CsHgInBr6 (P312); r2SCAN; cell volume per atom: 40.2 A^3/atom
B4 magnesium oxide; AM05; cell volume per atom: 12.0 A^3/atom; vs lab value: MgO (Fm-3m): volume 9.31 Å³/atom (296 K, diffraction)
HgGa4P4Te (R3m), -1.2% biaxial strain parallel to (0001); PET-OMat-S (machine-learned potential); cell volume per atom: 22.9 A^3/atom
In2Al2AsSb3 (P-4m2); r2SCAN; cell volume per atom: 30.6 A^3/atom
Zn2GaAl2 (P-3m1); optB88-vdW; cell volume per atom: 18.9 A^3/atom
LaSc2F3At6 (Cm); BEEF-vdW; cell volume per atom: 31.9 A^3/atom
L10 VPt; LDA; cell volume per atom: 13.5 A^3/atom; vs lab value: volume 14.08 Å³/atom (diffraction)
hafnium germanate (Cmmm), +1% biaxial strain parallel to (001); PBEsol; cell volume per atom: 11.1 A^3/atom; vs lab value: unstrained HfGeO4 (I41/a): volume 10.34 Å³/atom (diffraction)
KIBr2 (P63/mmc); HISS; cell volume per atom: 49.1 A^3/atom
BaSr4Ca (P4/mmm); HSE06; cell volume per atom: 56.2 A^3/atom
NbPt3 (Pm-3m); BEEF-vdW; cell volume per atom: 16.2 A^3/atom; vs lab value: NbPt3 (P21/m): volume 15.35 Å³/atom (diffraction)
AuInSn (F-43m); LDA; cell volume per atom: 23.2 A^3/atom
CaPt3P (P4mm); HSE06; cell volume per atom: 17.4 A^3/atom
TlInO2 (R-3m); r2SCAN; cell volume per atom: 15.5 A^3/atom
Ga3BNAs3 (Cm); LDA; cell volume per atom: 17.1 A^3/atom
NaICl2 (C2/c); MS-B86bl; cell volume per atom: 35.8 A^3/atom
Ti2MoZr6N3 (C2/m); r2SCAN; cell volume per atom: 16.9 A^3/atom
ZnAlAsTe (R3m); PBEsol; cell volume per atom: 25.2 A^3/atom
InGa5NPSb4 (Pmm2); HSE06; cell volume per atom: 24.6 A^3/atom
V2NbFe (Fm-3m); HSE06; cell volume per atom: 13.1 A^3/atom
tetraarsenic triselenide (R-3m); vdW-DF3-opt1; cell volume per atom: 22.4 A^3/atom
wurtzite CdS (P63mc), -2% uniaxial strain along [0001]; Stillinger-Weber (force field); cell volume per atom: 24.5 A^3/atom; vs lab value: unstrained CdS (P63mc): volume 25.12 Å³/atom (diffraction)
Be2Hg4TeSe5 (Cm), -1.5% biaxial strain parallel to (001); PBEsol; cell volume per atom: 24.4 A^3/atom
Sn2Te3 (C2/m); rVV10; cell volume per atom: 33.4 A^3/atom
BeCdO2 (I-42d), at p = 3 GPa; mBEEF; cell volume per atom: 10.3 A^3/atom
Y2AlN3 (Immm); AM05; cell volume per atom: 12.6 A^3/atom
AlBP2 (P-4m2), -1% uniaxial strain along [110]; PBEsol+D3(BJ); cell volume per atom: 15.3 A^3/atom
Cs4AgI3 (Cmmm), at 2 GPa; PBEsol; cell volume per atom: 47.2 A^3/atom
Ta2SiC (R-3m); r2SCAN+D3(BJ); cell volume per atom: 13.8 A^3/atom
LiRuF6 (P312), +1% biaxial strain parallel to (11-20); CHGNet 0.3.0 (machine-learned potential); cell volume per atom: 13.0 A^3/atom
sulfur (Cmme), at p = 2 GPa; rVV10; cell volume per atom: 22.3 A^3/atom; vs lab value: S (Fddd) at ambient pressure: volume 26.15 Å³/atom (293 K, diffraction)
Ag3AuIn8 (Pm-3m); PET-OMAD-S (machine-learned potential); cell volume per atom: 23.4 A^3/atom